| Formula | Symmetry | Theory | Result | experiment |
|---|---|---|---|---|
| tetragonal UPdAs2 | #129 | r2SCAN meta-GGA | on-site magnetic moment m_U 1.92 μ_B; on-site magnetic moment m_Pd -0.26 μ_B | ordered moment 1.69 μB (for U, at 8.7 K, by neutron diffraction) |
| cubic Ba6AmO8 | #225 | r2SCAN meta-GGA | on-site magnetic moment m_Am 4.63 μ_B | - |
| La3CSb | P63/mmc | r2SCAN+rVV10 | on-site magnetic moment m_La 0.08 μ_B; on-site magnetic moment m_C -0.05 μ_B | - |
| orthorhombic MgNiMnO(PO4)2 | #62 | r2SCAN+U | on-site magnetic moment m_Ni -1.69 μ_B; on-site magnetic moment m_Mn 2.33 μ_B | - |
| monoclinic Li2CdMoF8 | #12 | r2SCAN+U | on-site magnetic moment m_Mo 1.08 μ_B | - |
| MoFeNi | C2/m | r2SCAN meta-GGA | on-site magnetic moment m_Fe 2.52 μ_B; on-site magnetic moment m_Ni 0.09 μ_B | - |
| TlCa2PuBr8 | P2/m | r2SCAN+U | on-site magnetic moment m_Pu 4.81 μ_B | - |
| trigonal BaNiCo2Cl8 | #147 | r2SCAN+U | on-site magnetic moment m_Ni -1.66 μ_B; on-site magnetic moment m_Co 2.57 μ_B | - |
| tetragonal Mg2MnPt9 | #123 | r2SCAN meta-GGA | on-site magnetic moment m_Mn 4.04 μ_B | - |
| tetragonal Sr5Cu2Zn | #140 | r2SCAN meta-GGA | on-site magnetic moment m_Zn 0.19 μ_B | - |
| orthorhombic RbMgZnF6 | #74 | r2SCAN meta-GGA | on-site magnetic moment m_Zn 0.29 μ_B | - |
| tetragonal NiRh9Pt2 | #123 | r2SCAN meta-GGA | on-site magnetic moment m_Ni 1.06 μ_B; on-site magnetic moment m_Pt 0.08 μ_B | - |
| monoclinic V2O3(OH)2 | #12 | r2SCAN+U+rVV10 | on-site magnetic moment m_V 0.79 μ_B | - |
| monoclinic KCoRhCl6 | #5 | r2SCAN+U+rVV10 | on-site magnetic moment m_Co 2.67 μ_B | - |
| rhombohedral Cs2NaV3F12 | #148 | r2SCAN+U | on-site magnetic moment m_V 1.51 μ_B | - |
| Rb3Mg2PuCl9 | P-3m1 | r2SCAN+U | on-site magnetic moment m_Pu 5.45 μ_B | - |
| Ca2NiSbO6 | P21/m | r2SCAN+U | on-site magnetic moment m_Ni 1.28 μ_B | - |
| monoclinic PuBrCl2 | #9 | r2SCAN+U | on-site magnetic moment m_Pu 4.73 μ_B; on-site magnetic moment m_Br -0.04 μ_B | - |
| monoclinic U2HfSe6 | #12 | r2SCAN+rVV10 | on-site magnetic moment m_U 1.98 μ_B | - |
| trigonal LiBa3Mo2O9 | #164 | r2SCAN+U | on-site magnetic moment m_Mo 0.28 μ_B | - |
| hexagonal TiCoGa | #189 | r2SCAN meta-GGA | on-site magnetic moment m_Ti -0.05 μ_B | - |
| tetragonal VNi14Al | #123 | r2SCAN meta-GGA | on-site magnetic moment m_V -0.61 μ_B; on-site magnetic moment m_Al -0.03 μ_B | - |
| CsCuAm2Se4 | Cmcm | r2SCAN+rVV10 | on-site magnetic moment m_Cu -0.17 μ_B; on-site magnetic moment m_Am 6.07 μ_B | - |
| tetragonal La2NiRh4P3 | #115 | r2SCAN meta-GGA | on-site magnetic moment m_Ni 0.61 μ_B | - |